CdSiP2 (I-42d)
functional: DFT (LDA)
volume: 21 Å3/atom

La₂PTe (Pmmn, orthorhombic)
functional: DFT-PBEsol
polycrystalline shear wave velocity: 2.441 km s⁻¹
Debye temperature from elastic constants: 261.5 K

Th2Pd2In (P4/mbm), (100) surface, 3.9 Å film
functional: DFT-HSE06
density of states within about 0.2 eV of the Fermi energy: 0.999 states/eV per atom

AuPdSb₂ (P-3m1, trigonal), (10-10) face, t_film = 11.1 Å
functional: MS-B86bl
remark: doubtful
density of states within about 0.2 eV of the Fermi energy: 0.457 states/eV per atom

AgCl₆CuNa₄ (Cmmm, orthorhombic)
functional: DFT (LDA)
remark: doubtful: it includes the strain energy of another functional's geometry
ΔH_mix relative to Na₂AgCl₃ (I4/mmm) and Na₂CuCl₃ (I4/mmm): 0.647 meV atom⁻¹

Au₃Ga₆Sr₂ (P31m, trigonal), neutral gold monovacancy, 33-atom supercell
functional: DFT-r2SCAN
density of states within about 0.4 eV of the Fermi energy: 0.392 states/eV per atom

CuRh₂Zr (P4/mmm, tetragonal)
functional: DFT-HSE06
density of states within about 0.4 eV of the Fermi energy: 0.473 states/eV per atom

Al₅In₃N₆P₂ (P3m1, trigonal), neutral aluminum-on-indium antisite (site 2 of 3), 64-atom supercell
functional: DFT-HSE06
density of states within about 0.4 eV of the Fermi energy: 0.042 states/eV per atom

Ga₂LaNi₂Sc (P-3m1, trigonal)
functional: DFT-PBEsol
volume: 18 Å3/atom

MgZn2Al2 (I4/mmm)
functional: DFT (LDA)
remark: doubtful: it includes the strain energy of another functional's geometry
ΔH_f: 0.0 eV per atom

CN₆NbW₆ (P3m1, trigonal)
functional: DFT-HSE06
ΔH_f: -0.3 eV per atom

L12 FePd3 (Pm-3m), Y substituting for Pd, 1 in 24
functional: DFT-HSE06
maximum atom-resolved spin moment: 3.860 μ_B

Ga₅InP₆ (R3, rhombohedral), neutral phosphorus monovacancy (site 1 of 4), 24-atom cell, chemical potentials of the pure elements
functional: DFT-r2SCAN
energy of formation: 3.2 eV

Ni5Co5Cu (Cm)
functional: MACE-MPA-0 (machine-learned potential)
volume: 11 Å3/atom

Ga₉ScY₂ (P4/mmm, tetragonal), substitutional lutetium impurity at the yttrium site, sublattice concentration 1/4
functional: DFT-r2SCAN
ΔE_sub: 0.1 eV

Ba₂CuSr₂ (P4/mmm, tetragonal)
functional: DFT-r2SCAN
density of states within about 0.4 eV of the Fermi energy: 1.055 states/eV per atom

CdMgSSe₃Zn₂ (Cm, monoclinic)
functional: DFT (LDA)
remark: doubtful: it includes the strain energy of another functional's geometry
ΔH_mix relative to MgCdZn₂S₄ (R3m) and MgCdZn₂Se₄ (R3m): -3.561 meV atom⁻¹

Hf2Se3Te (Pm)
functional: DFT-PBEsol
calculated E_g: 0.0 eV

S₆Se₄Sn₅ (P-3m1, trigonal), neutral sulfur interstitial, 45-atom supercell
functional: HISS
calculated maximum gap around the Fermi energy: 1.202 eV
calculated energy of the lowest unoccupied state relative to the highest occupied state: 1.202 eV
experiment: undoped SnS1.2Se0.8 (alloy, P-3m1): band gap 1.71 eV (300 K, piezoreflectance)

Al₃CoRh₂ (P4/mmm, tetragonal)
functional: DFT-HSE06
remark: doubtful: it includes the strain energy of another functional's geometry
ΔH_f: -1.1 eV per atom

LaPdSi (I4₁md, tetragonal), (110) face, t_film = 12.0 Å
functional: DFT-r2SCAN
density of states within about 0.2 eV of the Fermi energy: 0.490 states/eV per atom

Mn2Ta2O7 (C2/m)
functional: MACE-MPA-0 (machine-learned potential)
remark: not the ground state
G_H: 29.72 GPa
VRH-averaged elastic modulus E: 81.28 GPa
Poisson's ratio (Voigt–Reuss–Hill average): 0.368
polycrystalline P-wave velocity: 4.923 km s⁻¹
polycrystalline shear wave velocity: 2.252 km s⁻¹
Debye temperature from elastic constants: 306.1 K

vacancy-ordered double perovskite Br₆PdRb₂, (110) face, t_film = 7.3 Å
functional: DFT-r2SCAN
calculated direct band gap: 1.127 eV

KGdS2 (R-3m), N substituting for S, 12.5% N
functional: DD-RSH-CAM
remark: doubtful: the run may have ended in a false, metastable or unconverged electronic or spin state
calculated maximum gap around the Fermi energy: 2.536 eV
calculated energy of the lowest unoccupied state relative to the highest occupied state: 0.000 eV
cell spin magnetic moment: 27 μ_B
experiment: KGdS2 (R-3m): band gap 3.76 eV (doped, band edge in photoluminescence excitation)

Mo₃Ru₄W (P-6m2, hexagonal), (11-20) face, t_film = 4.1 Å
functional: DFT-HSE06
remark: doubtful: it includes the strain energy of another functional's geometry
surface energy per unit area: 2.8 J/m^2

AlCaGePd (R3m, rhombohedral)
functional: rev-vdW-DF2
density of states within about 0.4 eV of the Fermi energy: 0.476 states/eV per atom

Sc3PdO (Cmcm), N substituting for O, 1 in 6
functional: r2SCAN+rVV10
density of states within about 0.4 eV of the Fermi energy: 0.746 states/eV per atom

Al₁₆Rh₇Ti₆ (Fm-3m, cubic), substitutional niobium impurity at the titanium site, sublattice concentration 1/6
functional: DFT-r2SCAN
cell parameter a: 12.04 angstrom
average distance from the dopant site to its 16 nearest neighbors: 3.049 angstrom
change in average atomic volume: -0.015 %

A15 W
functional: SG4
density of states within about 0.4 eV of the Fermi energy: 0.396 states/eV per atom

Rh2Sn (Pnma)
functional: HSE12
density of states within about 0.4 eV of the Fermi energy: 0.454 states/eV per atom

Pb₃Zr₅ (P6₃/mcm, hexagonal), substitutional tin impurity at the lead site, sublattice concentration 1/12
functional: DFT-r2SCAN
cell parameter a: 8.611 angstrom
c-axis lattice parameter: 5.867 angstrom
average distance from the dopant site to its 11 nearest neighbors: 3.111 angstrom
change in average atomic volume: -0.310 %

Co₂CuRu₃ (Amm2, orthorhombic), (010) face, t_film = 6.6 Å
functional: DFT-PBEsol
net magnetization: 0.5 μ_B/atom